crystal & symmetry & case & method & remark & result & experiment \\
\hline
K3Cr2Co2O8 & No. 59 & - & DFT-r2SCAN & - & maximum site-projected spin moment 2.730 μB & - \\
Sb & No. 194 & - & DFT-PBE & doubtful: it includes the strain energy of another functional's geometry & energy per atom referenced to the Pm-3m structure 248.7 meV atom⁻¹ & - \\
SbNbC2 & - & sheet, uniaxial strain εyy = -1.2%, y in-plane and ⊥ shortest lattice vector & DFT-PBE & - & me* 0.25 m_e & - \\
Fe6Co6PtNi & P4mm & +1% biaxial strain in the (100) plane, other dimensions held & DFT-r2SCAN & - & magnetic moment per atom 2.16 Bohr magnetons per atom & - \\
HfWAlC & No. 187 & at 8 GPa & DFT-r2SCAN & - & density of electronic states g(E) within roughly 0.2 eV on either side of the Fermi level 0.521 states/eV per atom & - \\
Sr2HfTiO6 & P4/m & - & DFT-PBEsol & - & mean atomic volume 12.7 A^3/atom & - \\
SiC & No. 156 & -1.5% isotropic strain within the (10-10) plane & DFT-HSE06 & - & calculated Eg 2.56 eV & unstrained SiC (6H, P63mc): band gap 3.03 eV \\
Ag2InAlSe4 & Fmm2 & - & PBE+D3(BJ) & - & calculated Eg 0.17 eV & - \\
CaFeCoP2 & No. 119 & - & PET-OMat-S (machine-learned potential) & - & lowest Γ-point phonon frequency excluding acoustic modes (imaginary reported as negative) 193.2 cm⁻¹ & - \\
Cs3Rb2Br2I3 & I4/mmm & - & DFT-PBE & without LO-TO splitting & ω_max(Γ) 92 cm⁻¹ & - \\
antiperovskite Ca3SnO & - & -0.75% isotropic strain within the (001) plane & optB86b-vdW & - & strain energy 1.024 meV atom⁻¹; average in-plane normal stress (+ tensile, − compressive) -0.971 GPa & - \\
cubic GeTiO3 & - & - & WC & - & mean atomic volume 11.4 A^3/atom & - \\
double perovskite Ba2MgWO6 & No. 225 & +0.8% isotropic strain within the (001) plane & DFT-PBEsol & - & mean atomic volume 13.3 A^3/atom & unstrained Ba2MgWO6 (Fm-3m): volume 13.32 Å³/atom (diffraction) \\
BiOI & - & sheet, uniaxial Δa/a0 = +2%, with a the shortest lattice vector & LAK & - & calculated smallest direct gap 2.496 eV & - \\
RhCuAl4 & No. 123 & at 10 GPa & DFT-r2SCAN & - & calculated Eg 0.00 eV & - \\
Ba2PtAuAs2 & No. 187 & - & DFT-r2SCAN & - & mean atomic volume 26.8 A^3/atom & - \\